DFT (PBEsol) gives AlB2-type TiB2 in P6/mmm (-2.4% uniaxial strain along [1-100]) a resistivity at 300 K of 6 μΩ cm. As measured, unstrained TiB2 (P6/mmm) has a resistivity of 6.6 μΩ cm (single crystal, 298 K, four-point ac impedance).
PET-OMAD-S (machine-learned potential) predicts that ZnCu in R-3m, rhombohedral has a shear modulus (Hill average) of 31.09 GPa, a Young's modulus (Hill average) of 86.01 GPa, an elastic constant C11 of 125.8 GPa, an elastic constant C12 of 120.9 GPa, an elastic constant C44 of 92.28 GPa and a highest zone-centre vibration of the computed cell of 206.5 cm⁻¹. As measured, ZnCu (Pm-3m) has a shear modulus of 36.9 GPa (298 K, Hill average of single-crystal elastic constants, ultrasonic). As measured, ZnCu (bcc) has a Young's modulus of 98.067 GPa (polycrystal).
DFT (PBEsol) predicts that fcc Ir in Fm-3m, cubic has an elastic constant C44 of 284.4 GPa, a Drude plasma energy (mean over directions) of 10.74 eV, a resistivity times mean free path, ρλ (mean over directions) of 3.674 10⁻¹⁶ Ω m², a Poisson's ratio (Hill average) of 0.240, a longitudinal speed of sound in a polycrystal of 5.606 km/s and a transverse speed of sound in a polycrystal of 3.280 km/s. Measurements on it find a C44 of 256 GPa (single crystal, 300 K), a Poisson's ratio of 0.26 (fcc, 293 K), a longitudinal speed of sound of 5380 m/s (fcc, 293 K) and a transverse speed of sound of 3.14 km/s (cubic, 0 K). Measurements on Ir (Fm-3m) find a product of resistivity and mean free path of 3.8 10⁻¹⁶ Ω m² (film, 295 K, by Fuchs' model, Fuchs-Sondheimer fit of resistivity against thickness).
DFT (PBE) gives Ag3Ga in P-3m1, trigonal a density of states within about 0.2 eV of the Fermi level of 0.280 states/eV per atom and a mean Fermi velocity of 10.54 10⁵ m/s.
DFT (PBE) gives rock-salt TiC in Fm-3m, cubic a volume of 10 Å³ per atom. In the lab, it shows a volume of 10.13 Å³/atom (diffraction).
PBEsol on HSE06 bands+SOC predicts that GaBP2 in R3m, rhombohedral (+3% strain applied along the [11-20] axis) has an electron mobility at 300 K (mean over directions) of 388.4 cm²/(V s), an electron mobility at 300 K (along the stress) of 594.4 cm²/(V s), an electron mobility at 300 K (across the stress, on average) of 285.3 cm²/(V s), a hole mobility at 300 K (mean over directions) of 635.3 cm²/(V s), a hole mobility at 300 K (along the stress) of 446.8 cm²/(V s) and a hole mobility at 300 K (across the stress, on average) of 729.6 cm²/(V s).
DFT (PBEsol) predicts that GaB3P4 in P-43m, cubic has a bulk modulus of 139 GPa.
DFT (PBEsol) gives In2GaN3 in I4/mmm a volume of 12 Å³ per atom.
rSCAN gives TiNiGe half-Heusler (remark: without LO-TO splitting) a top optical phonon of 288 cm⁻¹.
PET-OMAD-S (machine-learned potential) predicts that villiaumite (NaF) has a volume of 13 Å³ per atom. Experiment gives it a volume of 12.44 Å³/atom (303 K, diffraction).
GW (G0W0 from PBE) gives zinc-blende AlP in F-43m, cubic (strained +0.75% in shear between [001] and [110]) a computed smallest direct gap of 4.127 eV. As measured, unstrained AlP (F-43m) has a smallest direct gap of 3.62 eV (experimental value from Madelung's handbook).
DFT (PBEsol) gives Ni2Ga3 in P-3m1, trigonal a bulk modulus of 144 GPa.